Crystal & Symmetry & System & Theory & Result & experiment \\
\hline
cubic SrZrO3 & Pm-3m & - & HSE06 hybrid DFT & E_f -3.37 eV/atom & SrZrO3 (Pnma): formation enthalpy = -422.6 kcal/mol (298 K) \\
TlBiSe2 & P-3m1, no. 164 & - & r2SCAN+rVV10 & V/N 30.3 Å3/atom & - \\
Ti2FeH2 & I4/mmm, no. 139 & - & DFT (PBE) & volumetric mass density 5.37 g/cm^3; energy relative to competing phases 52 meV per atom; cohesive energy 4.42 eV/atom; density of states at the Fermi level 0.24 per eV per atom & - \\
Cs3PdSb & Cmcm & - & r2SCAN meta-GGA & V/N 45.8 Å3/atom & - \\
Ag2HfF6 & P-3m1, no. 164 & - & HSE06 hybrid DFT & E_f -2.65 eV/atom & - \\
Y3Sc2Ga3 & P63/mcm, no. 193 & - & DFT (PBE) & volumetric mass density 4.90 g/cm^3; energy relative to competing phases 15 meV per atom; cohesive energy 4.11 eV/atom; density of states at the Fermi level 1.22 per eV per atom & - \\
Ag3V2F14 & C2/m, no. 12 & - & r2SCAN+U & net magnetic moment μ 0.00 μB/atom & - \\
vacancy-ordered double perovskite Rb2PdCl6 & Fm-3m, no. 225 & - & HSEsol & calculated lowest direct bandgap 2.51 eV; volumetric mass density 3.37 g/cm^3; energy relative to competing phases -58 meV per atom & - \\
Cs3Bi2Cl9 & P-3m1 & - & HSE06 with spin-orbit coupling & calculated energy band gap 2.73 eV & Cs3Bi2Cl9 (Pnma): optical gap = 3.28 eV (the energy of the exciton peak, at room temperature, by spectroscopic ellipsometry, on a single crystal) \\
Bi2AlS2Cl5 & P-1, no. 2 & - & r2SCAN+D4 & volumetric mass density 4.28 g/cm^3; energy relative to competing phases 16 meV per atom & - \\
CdVAsO6 & Cm, no. 8 & - & HSE06 hybrid DFT & calculated energy band gap 3.53 eV & - \\
Sc2CrGa3 & P63/mmc & - & r2SCAN meta-GGA & net magnetic moment μ 0.52 μB/atom & - \\
S4I & P2/c, no. 13 & - & r2SCAN+D4 & net magnetic moment μ 0.00 μB/atom & - \\
NaBaAlF6 & F-43m & - & DFT (PBE) & V/N 15.2 Å3/atom & NaBaAlF6 (Pna21): volume = 13.93 Å³/atom (diffraction) \\
Cd2B2O5 & C2, no. 5 & - & r2SCAN meta-GGA & V/N 11.6 Å3/atom & Cd2B2O5 (P1): volume = 11.68 Å³/atom (diffraction) \\
BaCu3V2O8(OH)2 & C2/m, no. 12 & - & a test of r2SCAN's magnetic order (no splitting calculated) & mean AM spin splitting at the HSE06 level 0.000 eV & - \\
LuPS4 & P21/c, no. 14 & - & r2SCAN+rVV10 & net magnetic moment μ 0.00 μB/atom & - \\
Fe3Ni & R-3m, no. 166 & transition: Curie & PBE linear response & paramagnetic Curie temperature θp from linear-response theory 1540 K; spin-wave bandwidth (linear response) 587 meV & - \\
B3 MgSe & - & - & r2SCAN meta-GGA & V/N 26.3 Å3/atom & - \\
KHg4 & I4/mmm, no. 139 & no spin & r2SCAN meta-GGA & V/N 30.8 Å3/atom & - \\
Sr2CrRuO6 & Pmma, no. 51 & - & r2SCAN+U & V/N 11.8 Å3/atom & - \\
Na5InO4 & P-4m2, no. 115 & - & r2SCAN meta-GGA & volumetric mass density 3.19 g/cm^3; cohesive energy 3.43 eV/atom & - \\
NaBi2TaO6 & R3, no. 146 & - & HSE06 hybrid DFT & calculated energy band gap 4.37 eV & - \\
ZrMo2O8 & C2/m, no. 12 & - & r2SCAN+rVV10 & volumetric mass density 4.35 g/cm^3; energy relative to competing phases 26 meV per atom; cohesive energy 6.25 eV/atom & ZrMo2O8 (monoclinic, C2/c): density = 4.771 g/cm³ (powder, X-ray density, X-ray diffraction) \\